Simulation summary

We ran r²SCAN on CsCl-type TmIr and found that its average volume per atom is 18.9 Å^3/atom. When it is measured, the volume is 18.85 Å³/atom (diffraction). When LaAl$_{11}$ [No. 141] is calculated with r²SCAN, the average volume per atom is 18.1 Å^3/atom. When interstitial Nd in perovskite NdLuO$_{3}$ is calculated with the study of a defect (r2SCAN, against HSE06's band edges), the ΔE$_{f}$ of the defect at midgap under optimal growth conditions for its formation is 3.41 eV and the midgap interstitial formation energy E$_{form}$ relative to the elemental phase is 3.41 eV. We ran r²SCAN on the (1 1 2) surface of Pd$_{5}$HgP [No. 123] and found that its γ$_{surf}$ is 1.25 J/m^2. We ran r2SCAN+U on Bi$_{5}$Fe$_{2}$O$_{12}$ [No. 12] and found that its average volume per atom is 13.6 Å^3/atom. When Mn$_{3}$Al$_{9}$Si [No. 194] (double counting: fixed, kelvin: 600) is calculated with r2SCAN+DMFT at 600 K with a fixed double counting, paramagnetic, the calculated paramagnetic-phase band gap from dynamical mean-field theory is 0.0 eV. We ran r²SCAN on beta-SnB$_{4}$O$_{7}$ and found that its average volume per atom is 8.5 Å^3/atom. We ran derived from HSE06, and from the study of self-trapping (r2SCAN, with the carrier's self-interaction removed), with any spin-orbit correction on CaBiTaO$_{5}$ [No. 61] and found that its calculated conduction band minimum relative to the small hole polaron level, with any spin-orbit correction to E$_{g}$ is 2.06 eV. When the (2 0 1) surface of YCuSb$_{2}$ [No. 129] is calculated with r²SCAN (remark: perhaps lowered by a distortion), the γ$_{surf}$ is 0.83 J/m^2. When Hf$_{2}$MoSi$_{2}$ [No. 127] is calculated with r²SCAN, the net magnetic moment μ is 0.00 Bohr magnetons per atom. We ran r2SCAN+rVV10 on a neutral Se vacancy in Al2Te2Se [Cc] and found that its change in total cell magnetization due to one vacancy is 0.00 μB. We ran r2SCAN+rVV10 on SrTiSi2O7 [Cmcm] and found that its particle elongation (Gibbs–Wulff construction) is 1.13, its surface area fraction of the dominant form on the equilibrium crystal shape is 49 % and its ⟨γ⟩_Wulff is 1.00 J/m^2.